According to PBE, chalcopyrite BeCN$_{2}$ has a volumetric mass density of 3.29 g/cm3, an energy relative to competing phases of 85 meV/atom and a cohesive energy E$_{c}$ of 5.89 eV/atom.

According to PBEsol, on the structure from r2SCAN+U, Cd$_{2}$MnUO$_{6}$ (C2/c, #15) has an electronic dielectric constant calculated with PBEsol of 6.33.

At the LDA level, demicheleite-(Cl) (BiSCl) (compare: mixture) shows a volume V calculated within the local density approximation (LDA) of 24.06 Å3/atom and a LDA-calculated formation enthalpy ΔH$_{f}$ at 0 K of -0.774 eV/atom. In the lab, it shows a volume of 25.33 Å³/atom (diffraction) and a formation enthalpy of -207.5 kJ/mol (powder, 298 K, decomposition pressure measurements).

At the r2SCAN level, Rb$_{3}$NiO$_{2}$(TeO$_{3}$) (P$\bar{1}$, #2) shows an enthalpy of formation of -1.4 eV/atom.

According to r2SCAN, SrMg (Pm$\bar{3}$m, #221) has a magnetic moment per atom of 0.0 Bohr magnetons per atom.

At the r2SCAN+U level, NaFe$_{2}$O$_{3}$ (C2/m, #12) shows an enthalpy of formation of -1.7 eV/atom.

At the the learned potential PET-OMATPES, at its own relaxed structure and not DFT's level, K$_{3}$CrTe$_{3}$ (P6$_{3}$/mcm, #193) shows a MLIP-relaxed volume of 39.10 Å3/atom, a ML-potential energy of formation for structures optimised with the same potential of -0.961 eV/atom and a MLIP energy above competing phases (MLIP-relaxed structures) of 121 meV/atom.

According to r2SCAN+U, CaV$_{2}$O$_{6}$ (C2/m, #12) has a magnetic moment per atom of 0.0 Bohr magnetons per atom.

According to r2SCAN, HfVGe (I4/mmm) has a volumetric mass density of 10.17 g/cm3.

At the r2SCAN level, Ti2Fe2GeSi (Pmc21) shows a magnetic moment per atom of 0.7 Bohr magnetons per atom.

At the PBE level, KAgO$_{2}$ (Cmcm, #63) shows an enthalpy of formation of -0.7 eV/atom.

At the r2SCAN level, Y$_{2}$PdGe$_{6}$ (Amm2, #38) shows a volumetric mass density of 6.64 g/cm3, a cohesive energy E$_{c}$ of 4.48 eV/atom and an electronic density of states at the Fermi level N(E$_{F}$) of 0.233 per eV per atom.